Calculations on N2 Sr1 Ti1 (space group P4/nmm, No. 129) (share: 14) with PBE0 with 14% exact exchange yield a band gap calculated using PBE0 with 14% Hartree–Fock exchange of 1.78 eV. Experimentally, N2 Sr1 Ti1 (P4/nmm) has a band gap of 1.63 eV (polycrystal, optical absorption edge).